Au-In-Sn compound Au6InSn2 (space group C2/m, monoclinic), strained +2.25% in shear between [100] and [010] by GGA-PBEsol → calculated bandgap 0.00 eV
C32H16B2Co2O8 (space group P-1) by rVV10 (remark: doubtful: the result may have an error that comes from the set-up or the analysis) → longest C bond length in the first coordination shell 1.548 Å
Mn3Si (space group Fm-3m) by r²SCAN → ρ 6.585 g/cc, average nearest-neighbour interatomic distance 2.509 Å, a-axis length 5.795 Å, avg. NN distance at the Mn site (8 neighbors) 2.509 Å; vs experiment: density = 6.71 g/cm³ (low temperature form, pycnometry), a = 5.72 Å (cubic AlFe3-type, powder, 300 K, X-ray diffraction)
scandium bismuth selenide Sc5BiSe4 (space group Immm, orthorhombic), ε_biax = +0.5% in the (001) plane by GGA-PBEsol → volume 21.1 A^3/atom
gold trichloride (AuCl3) (space group P2_1/c, monoclinic), strained +1.5% in shear between [001] and [010] by DFT-LDA → calculated direct gap Eg,dir 1.157 eV
hafnium tin nitride Hf5SnN8 (space group F-43m, cubic) by GGA-PBEsol → formation enthalpy -1.41 eV atom⁻¹
PtS2Cl6 (space group P-1, triclinic), at 2 GPa by rev-vdW-DF2 → electron effective mass m* 0.63 m_e
C52H32N6 (space group P-1, triclinic), at 1 GPa by HSE06+D3 → volume 9.6 A^3/atom; vs experiment: C52H32N6 (P-1) at ambient pressure: volume = 10.63 Å³/atom (295 K, diffraction)
Au-In-Sn compound Au8In3Sn (space group R3m, rhombohedral) by GGA-PBEsol → formation enthalpy -0.05 eV atom⁻¹
A15 Mo3Pt (space group Pm-3n) by optPBE-vdW (remark: doubtful) → average DOS within approximately ±0.2 eV of the Fermi level 0.945 states/eV per atom
VNb2CN2 (space group P-3m1, trigonal) by MACE-MPA-0 (machine-learned potential) → elastic stiffness coefficient c44 177.1 GPa, Hill-averaged Poisson ratio 0.290, aggregate compressional wave velocity VP 7.784 km/s, transverse sound velocity vt of the polycrystalline aggregate 4.231 km/s, ΘD (elastic) 645.5 K
Ti-Pt-In compound Ti6PtIn (space group Pm-3, cubic) by r²SCAN → a-axis length 5.121 Å, ρ 7.383 g/cc, average nearest-neighbour interatomic distance 2.558 Å, minimum distance from In to its nearest neighbors 2.886 Å, longest In bond length in the first coordination shell 2.886 Å